- Hf3SSe5 (space group P31m): DFT-LDA calculated band gap 0.5 eV
- Sc2SnSeS3 (space group Cm): GGA-PBEsol formation energy -1.5 eV per atom
- Nb2S (space group P4/nmm), +3% uniaxial strain along [110], other dimensions held: r2SCAN+D3(BJ) lowest optical phonon at the zone centre (negative if imaginary) 59.63 cm⁻¹
- Ga2TeSe (space group R3m), +3% biaxial strain in the (0001) plane: r2SCAN+D3(BJ) volume 28 Å³ per atom
- BiNbO4 (space group P2/c): GGA-PBEsol volume 13 Å³ per atom [experiment: BiNbO4 (P-1): volume 13.55 Å³/atom (diffraction)]
- V3MoSi2 (space group Fmm2), on the lattice of Ta3MoSi2: vdW-DF3-opt2 density of states within about 0.2 eV of the Fermi level 1.257 states/eV per atom
- trigonal La3O2S (space group P-3m1, trigonal), lattice fixed to that of La3N2S: GGA-PBEsol density of states within about 0.2 eV of the Fermi level 0.466 states/eV per atom, Drude plasma energy (mean over directions) 4.146 eV, Drude plasma energy (in the basal plane) 3.867 eV, Drude plasma energy (along c) 4.654 eV, resistivity times mean free path, ρλ (mean over directions) 17.03 10⁻¹⁶ Ω m², resistivity times mean free path, ρλ (in the basal plane) 18.42 10⁻¹⁶ Ω m²
- tetragonal La4Pd3O8 (space group I4/mmm, tetragonal), (001) biaxial strain, ε = -0.8%: TM density of states within about 0.4 eV of the Fermi level 0.159 states/eV per atom
- orthorhombic BiSbO3 (space group Pna21, orthorhombic): GGA-PBEsol static dielectric constant 31
- rhombohedral Mg2NiAu3 (space group R-3m, rhombohedral): DFT-LDA formation energy -0.3 eV per atom
- rhombohedral IGZO (space group R3m, rhombohedral), uniaxial strain ∥ [11-20]: -4.5%, transverse dimensions constant: GGA-PBEsol lowest optical phonon at the zone centre (negative if imaginary) 80.56 cm⁻¹
- tetragonal ZnSc2InN (space group P4/mmm, tetragonal): DFT-LDA formation energy -1.0 eV per atom